Calculated properties

Compound & Space group & Case & Method & Remark & Result & experiment \\
\hline
stishovite (silicon(IV) oxide) & P4₂/mnm, No. 136 & (1 0 1) surface plane, 9.0 Å film & non-SCC DFTB (tight binding) & - & surface energy γ 1.93 J/m² & SiO2 (amorphous): mean surface energy = 0.259 J/m² (296 K, surface enthalpy, dried precipitated silica gel, heat of solution calorimetry) \\
PdNiSi₂ & Pmc2₁, No. 26 & (0 1 0) surface plane, 11.7 Å film & PET-OMat-S (machine-learned potential) & - & surface energy γ 1.52 J/m² & - \\
TeSe & P2 & - & r2SCAN+rVV10 & doubtful & mixing enthalpy (reference states: Te and Se, both in space group P3121) 12.28 meV per atom & - \\
TiMoN2 & P-6m2 & - & DFT-PBEsol & - & ΘD (elastic) 858.6 K & - \\
rock-salt hafnium(III) nitride & - & (0 0 1) surface plane, 9.1 Å film & DFT-PBEsol & - & workfunction 1.97 eV & HfN (Fm-3m): work function = 3.7 eV \\
hexagonal cesium cadmium tribromide & - & (101̄0) surface plane, 6.8 Å film & TPSS & - & theoretical Eg 3.48 eV & bulk CsCdBr3 (P63/mmc): optical gap = 4.1 eV (experimental value quoted from earlier work) \\
Ga₅AlPN₂As₃ & Pm, No. 6 & - & DFT-PBEsol & - & bulk modulus K 91 GPa & - \\
Mg2CoO4 & Fd-3m & Na substituting for Mg, 1 in 8 & DFT-r2SCAN & doubtful & total spin magnetic moment of the cell 0.002 Bohr magnetons; maximum site-projected spin moment 3.127 Bohr magnetons & - \\
NiAs-type chromium(II) telluride & - & (112̄0) surface plane, 8.1 Å film & DFT-r2SCAN & - & workfunction 4.38 eV & - \\
ordered In₀.₂₅Al₀.₇₅P & P3m1, No. 156 & (112̄0) surface plane, 7.9 Å film & PET-OMAD-S (machine-learned potential) & - & surface energy γ 0.81 J/m² & - \\
Mn₂Co₂N & Cmmm, No. 65 & - & DFT-PBE & - & density of states N(E) averaged over approximately EF ± 0.4 eV 0.759 states/eV per atom; spin polarization near the Fermi level 16.83 %; maximum site-projected spin moment 2.453 Bohr magnetons & - \\
titanium disilicide (TiSi₂) & C2/c, No. 15 & aluminum incorporated on the silicon sublattice (12-fold site), 1 in 20 & DFT-PBE & - & density of states N(E) averaged over approximately EF ± 0.4 eV 0.277 states/eV per atom & - \\